Task: estimate the N12 result for SbSc (space group P63/mmc).
Answer: volume 24.3 Å³/atom
Experimentally, SbSc (Fm-3m) has a volume of 25.14 Å³/atom (diffraction).

Task: estimate the r2SCAN+rVV10+SOC result for ordered Ta0.5Nb0.5W (space group C2/m).
Answer: density of states within about 0.2 eV of the Fermi level 0.746 states/eV per atom and mean Fermi velocity 6.015 10⁵ m/s

Q: What does evGW0@PBEsol give for AlGaIn2P4 (space group R3m) (at the lattice parameters of In2GaAlAs4)?
A: The calculated smallest direct gap is 1.193 eV.

Task: estimate the DFT-PBEsol result for Ag3VTe4 (space group P-43m).
Answer: calculated smallest direct gap 0.743 eV

Task: estimate the DFT-PBEsol result for Cl2Cs2GeI2 (space group I4/mmm) (at the lattice parameters of Cs2SnCl2I2) (remark: without LO-TO splitting).
Answer: top optical phonon 137 cm-1

Q: What does DFT-r2SCAN give for PbHg3S2Te2 (space group Amm2)?
A: The volume is 31.1 Å³/atom.

Task: estimate the B3LYP+SOC result for BeZnSeTe (space group R3m).
Answer: volume 23.9 Å³/atom

Task: estimate the PBEsol+D3(BJ)-ATM result for chalcopyrite As2MgSi (space group I-42d) (remark: without LO-TO splitting).
Answer: top optical phonon 401 cm-1